Calculated properties

According to HSE06, the (0 1 0) LaNbO4 surface [P2/c] (17.0 Å film) has a calculated smallest direct gap of 5.136 eV. In the lab, LaNbO4 (C2/c) shows an optical gap of 4.35 eV (from a fit that allows for excitons, at an unstated temperature, by diffuse reflectance, on a powder). At the HSE06 level, Li2SrSnSe4 [I-42m] shows a calculated smallest direct gap of 2.636 eV. According to r2SCAN, Tl2PdClBr3 [Amm2] has a calculated smallest direct gap of 1.418 eV. At the HSE06 level, the (1 0 0) SrZnBiSb surface [I4/mmm] (4.5 Å film) shows a calculated smallest direct gap of 0.942 eV. At the HISS level, the (1 0 0) Al3PAs2 surface [C2] (11.9 Å film) shows a calculated smallest direct gap of 2.050 eV. At the HISS+SOC level, MgCdZnTe3 [Cm] shows a calculated smallest direct gap of 2.274 eV. At the HISS level, the (11-20) surface of MgHg2ZnS4 [R3m] (8.0 Å film) shows a calculated smallest direct gap of 2.910 eV. According to HSEsol, BeCd3S4 [I-42m] has a calculated smallest direct gap of 2.568 eV. At the EV93 level, the (0 1 0) La4N2O3 surface [C2/m] (3.7 Å film) shows a calculated smallest direct gap of 1.030 eV. According to r2SCAN, the (10-10) Pb3Sn3S2Se4 surface [P-3m1] (3.6 Å film) has a calculated smallest direct gap of 0.997 eV. According to HISS, the (001) surface of CaV2O6 [C2/c] (5.6 Å film) has a calculated smallest direct gap of 5.275 eV. At the vdW-DF3-opt2 level, the (110) surface of GaNbO4 [I41md] (7.0 Å film) shows a calculated smallest direct gap of 3.060 eV. According to evGW0@PBEsol, Bi2S2Te [R3m] has a calculated smallest direct gap of 1.133 eV. According to HSE06, the (11-20) ordered Mg0.4Zn0.6S0.4Te0.6 surface [R3m] (8.4 Å film) has a calculated smallest direct gap of 2.951 eV. According to HISS, a (100) surface slab of BaZnTiSe4 (about 12 Å thick (on the ordered crystal's own axes)) has a calculated smallest direct gap of 3.199 eV. At the BLYP level, the (0 1 0) RbVO3 surface [Pbcm] (17.0 Å film) shows a calculated smallest direct gap of 2.849 eV. Experimentally, bulk RbVO3 (Pbcm) has a band gap of 3.1 eV (powder, 295 K, diffuse reflectance).